Calculated properties

InCuGa2O4 in P-6m2 by r2SCAN meta-GGA (remark: without LO-TO splitting) => highest Γ-point phonon frequency 730 1/cm
Zn2HgSTe2 in P3m1 by Stillinger-Weber (force field) => cell volume per atom 27 Å³/atom
RhPb in P63/mmc by PET-OMat-S (machine-learned potential) => lowest Γ-point phonon frequency excluding acoustic modes (imaginary reported as negative) 98.62 1/cm
ScGaO3 in R3c, uniaxially strained by -3% along [0001] by DFT (PBEsol) => calculated minimum direct band gap 3.975 eV
ZB InAs, biaxially strained by -1.5% in the (001) plane by DFT (PBEsol) => mass density 5.652 g/cm^3, mean distance to the closest neighbouring atom 2.626 angstrom, shortest As nearest-neighbour distance 2.626 angstrom, maximum distance from As to its first-shell neighbors 2.626 angstrom, ε_zz (z normal to the (001) plane) 1.674 % [measured: unstrained InAs (sphalerite, F-43m): density 5.66 g/cm³]
ordered GaSe0.5S0.5 in P3m1 by MACE-MPA-0+D3(BJ) (machine-learned potential) => enthalpy of formation -0.7 eV atom⁻¹
KBiTe2 in R-3m by r2SCAN meta-GGA => lowest Γ-point phonon frequency excluding acoustic modes (imaginary reported as negative) 58.76 1/cm, mean high-frequency relative permittivity 10.16, polarization-averaged long-wavelength refractive index 3.188
BaGdCuTe3 in Cmcm by PBE+U => highest spin magnetic moment among all atomic sites 6.880 μ_B
2H-GaSb, biaxially strained by -1% in the (0001) plane by r2SCAN meta-GGA (remark: without LO-TO splitting) => highest Γ-point phonon frequency 231 1/cm [measured: unstrained GaSb (zinc blende, F-43m): highest zone-centre phonon 225.6 cm⁻¹ (Raman scattering)]
Ga4Te3Se in P3m1 by PET-OMat-S+D3(BJ) (machine-learned potential) => enthalpy of formation -0.4 eV atom⁻¹
KLiBi2O6 in R32 by WC => calculated minimum direct band gap 0.276 eV
LiWO2 in R-3m by r2SCAN meta-GGA => density of electronic states g(E) within roughly 0.2 eV on either side of the Fermi level 0.208 states/eV per atom, avg. Fermi velocity v_F 7.711 10⁵ m/s
AlN in P-6m2 by DFT (PBE) => energy relative to zinc blende 793.4 meV atom⁻¹
tetrataenite (NiFe) by DFT-LDA => net magnetic moment μ 1.6 Bohr magnetons per atom [measured: Fe0.5Ni0.5 (alloy, Fm-3m): saturation moment per atom 1.56 μB (single crystal, 300 K, disordered, volume magnetization)]
wurtzite InN in P6_3mc by DFT (PBEsol) => lowest Γ-point phonon frequency excluding acoustic modes (imaginary reported as negative) 83.59 1/cm
VO2(R) by SevenNet-l3i5 (machine-learned potential) (remark: doubtful: it relaxed to a cell whose proportions differ from the given one's by over 8%) => cell volume per atom 10 Å³/atom [measured: volume 9.77 Å³/atom (diffraction)]
B1 NaBr, under 3 GPa by GLLB-SC => calculated minimum direct band gap 8.108 eV [measured: NaBr (NaCl structure, Fm-3m) at ambient pressure: band gap 7.5 eV (approximate value)]
ordered Cd0.6Zn0.4O in R-3m, uniaxially strained by +1% along [0001] by PET-MAD-S 1.6 (machine-learned potential) => cell volume per atom 12 Å³/atom
Cd2LaSbO6 in R-3 by MACE-MPA-0 (machine-learned potential) => elastic stiffness coefficient c44 52.98 GPa, Hill-averaged Poisson ratio 0.306, longitudinal sound speed in the polycrystalline material 5.511 km/s, polycrystalline shear wave velocity 2.913 km/s, Debye characteristic temperature from elastic data 396.9 K
ZrTi2NiSi4 in Pm by PET-OMat-S (machine-learned potential) => cell volume per atom 16 Å³/atom
SrTiO3 in P4mm by MACE-MPA-0 (machine-learned potential) => energy relative to the Pm-3m phase -1.30 meV atom⁻¹
NaLi2H3 in P-3m1, uniaxially strained by +2% along [11-20] by DFT (PBEsol) => lattice parameter a 3.033 angstrom, length of lattice vector c 7.417 angstrom, mass density 1.108 g/cm^3, mean distance to the closest neighbouring atom 2.097 angstrom, shortest Li nearest-neighbour distance 2.060 angstrom, maximum distance from Li to its first-shell neighbors 2.105 angstrom
ordered SnS0.125Te0.875 in Pmmm by PET-OMAD-S (machine-learned potential) => lowest Γ-point phonon frequency excluding acoustic modes (imaginary reported as negative) -57.07 1/cm
TiNbCu4 in F-43m by SevenNet-0 (machine-learned potential) => cell volume per atom 13 Å³/atom